DFT results

We ran GGA-PBEsol on AuInSSe in R3m and found that its DOS near EF (about ±0.2 eV) is 0.497 states/eV per atom and its average Fermi velocity is 5.368 10⁵ m/s.

We ran r²SCAN on Fe5Co4Pd in P4/mmm and found that its DOS near EF (about ±0.2 eV) is 0.420 states/eV per atom, its spin polarisation near the Fermi level is -38.75 % and its maximum atom-resolved spin moment is 3.201 Bohr magnetons.

When Hg2STe in R3m is calculated with PBEsol+D3, the DOS near EF (about ±0.2 eV) is 0.077 states/eV per atom.

We ran optB88-vdW on NbSe2 in P63/mmc (under 1 GPa) and found that its DOS near EF (about ±0.2 eV) is 0.866 states/eV per atom.

We ran GGA-PBE on PbSnCTe in R3m (+3% uniaxial strain along [11-20], other dimensions held) and found that its DOS near EF (about ±0.2 eV) is 0.346 states/eV per atom.

We ran LDA on MnPtNi6 in P4/mmm (under 10 GPa) and found that its DOS near EF (about ±0.2 eV) is 1.624 states/eV per atom, its spin polarisation near the Fermi level is -28.13 % and its maximum atom-resolved spin moment is 2.825 Bohr magnetons.

We ran r²SCAN on Mn2AlB2 MAB phase in Cmmm (+1% [100] uniaxial strain) and found that its DOS near EF (about ±0.2 eV) is 0.758 states/eV per atom, its spin polarisation near the Fermi level is -33.69 % and its maximum atom-resolved spin moment is 2.233 Bohr magnetons. Experiment gives unstrained Mn2AlB2 (Cmmm) an ordered moment of 0.71 μB (for Mn, at 1.6 K, by neutron diffraction).

When CrFeB8 in P2/m is calculated with GGA-PBEsol, the DOS near EF (about ±0.2 eV) is 0.202 states/eV per atom.